Calculated properties

[PBE+D3(BJ)] Sn₃S₅Se in P3m1, trigonal, uniaxial strain ε = -3% along [0001]: a = 3.705 Å, unit cell dimension c = 16.95 Å, density = 4.907 g/cm^3, mean nearest-neighbour (NN) spacing = 2.599 Å, minimum first-shell distance around Se = 2.683 Å, longest center-to-vertex distance in the Se coordination polyhedron = 2.683 Å
[GGA-PBEsol] LiNbS₃ in R3̄c, rhombohedral, at 16 GPa: a = 6.210 Å, unit cell dimension c = 14.72 Å, density = 3.973 g/cm^3, mean nearest-neighbour (NN) spacing = 2.261 Å, minimum nearest-neighbour distance for Nb = 2.337 Å
[GGA-PBE] YTiO₃ in R3̄c, rhombohedral: a = 5.586 Å, unit cell dimension c = 13.05 Å, density = 5.220 g/cm^3, mean nearest-neighbour (NN) spacing = 2.066 Å, minimum nearest-neighbour distance for Ti = 2.029 Å
[GGA-PBEsol] HfTa3O8 in R-3, at 4.5 GPa: a = 7.258 Å, unit cell dimension c = 8.378 Å, density = 11.07 g/cm^3, mean nearest-neighbour (NN) spacing = 2.028 Å, minimum first-shell distance around Ta = 2.005 Å, longest center-to-vertex distance in the Ta coordination polyhedron = 2.095 Å
[GGA-PBE] In₂GaAlS₆ in R3, rhombohedral, at 1 GPa: a = 6.384 Å, unit cell dimension c = 17.08 Å, density = 4.286 g/cm^3, mean nearest-neighbour (NN) spacing = 2.433 Å, minimum first-shell distance around Ga = 2.409 Å, longest center-to-vertex distance in the Ga coordination polyhedron = 2.634 Å
[PBE+U] NaYMn₃O₈ in P3m1, trigonal: a = 5.805 Å, unit cell dimension c = 5.230 Å
[GGA-PBE] ordered Sc₀.₆Ga₀.₄N in I4/mmm, tetragonal: a = 3.141 Å, unit cell dimension c = 22.14 Å, density = 5.237 g/cm^3, mean nearest-neighbour (NN) spacing = 2.184 Å, minimum first-shell distance around Sc = 2.174 Å, longest center-to-vertex distance in the Sc coordination polyhedron = 2.303 Å
[rev-vdW-DF2] CdTeMoO₆ in P4̄2₁m, tetragonal, ε_biax = -4.5% in the (001) plane: a = 5.062 Å, unit cell dimension c = 9.387 Å, density = 5.964 g/cm^3, mean nearest-neighbour (NN) spacing = 1.874 Å, minimum first-shell distance around Mo = 1.733 Å, longest center-to-vertex distance in the Mo coordination polyhedron = 1.840 Å [experiment: unstrained CdTeMoO6 (tetragonal, P-421m): density 5.682 g/cm³ (X-ray density); unstrained CdTeMoO6 (P-421m): a = 5.284, c = 9.059 Å (powder X-ray diffraction)]